Compound & Space group & Case & experiment & Method & Remark & Highest zone-center phonon frequency [cm⁻¹] \\
\hline
AlCu & #187 & +1% uniaxial deformation along [1$\bar{1}$00] & - & PBE & without LO-TO splitting & 301 \\
YRuBi & F-43m & - & - & vdW-DF2 & without LO-TO splitting & 132 \\
Ga3AlN4 & P3m1 & +1% uniaxial strain along [0001] & - & PBE & without LO-TO splitting & 729 \\
HfNbN$_2$ & #187 & +2% uniaxial deformation along [11$\bar{2}$0] & - & SevenNet-0 (machine-learned potential) & without LO-TO splitting & 598 \\
LaCaAlTiO$_6$ & #216 & - & - & SevenNet-0 (machine-learned potential) & without LO-TO splitting & 819 \\
InAlPSb & P3m1 & - & - & MACE-MPA-0 (machine-learned potential) & without LO-TO splitting & 332 \\
TiCu & #51 & - & - & MACE-MPA-0 (machine-learned potential) & without LO-TO splitting & 233 \\
hcp Sc & - & external pressure of 6 GPa & Sc (P63/mmc) at ambient pressure: highest zone-centre phonon = 230.5 cm⁻¹ (inelastic neutron scattering) & MACE-MPA-0 (machine-learned potential) & without LO-TO splitting & 250 \\
CO$_2$ & #227 & - & CO2 (alpha-CO2 (cubic), Pa-3): highest zone-centre phonon = 2344 cm⁻¹ (film, 65 K, infrared transmission spectroscopy) & LDA & without LO-TO splitting & 1405 \\
B$_2$NP & #187 & - & - & rVV10 & without LO-TO splitting & 1329 \\
MnP$_4$ & #139 & initial symmetry I4/mmm & - & PET-OMat-S (machine-learned potential) & not the ground state; without LO-TO splitting & 450 \\
rock-salt LiH & - & - & highest zone-centre phonon = 592 cm⁻¹ (zone-centre TO phonon) & PBE+D3 & without LO-TO splitting & 661 \\
wurtzite BeO & #186 & +1% uniaxial deformation along [11$\bar{2}$0] & unstrained BeO (bromellite, P63mc): highest zone-centre phonon = 1097 cm⁻¹ (Raman) & PBEsol & without LO-TO splitting & 867 \\
SnSi4C5 & P3m1 & +1.6% biaxial strain in the (0001) plane & - & PBEsol & without LO-TO splitting & 900 \\
hexagonal La$_2$O$_3$ & #164 & (0001)-plane biaxial strain: -3% & unstrained La2O3 (P-3m1): highest zone-centre phonon = 408 cm⁻¹ (single crystal, Raman spectroscopy) & revPBE & without LO-TO splitting & 422 \\
cubic ScN & - & - & ScN (Fm-3m): highest zone-centre phonon = 340.7 cm⁻¹ (film, spectroscopic ellipsometry) & PBEsol & without LO-TO splitting & 304 \\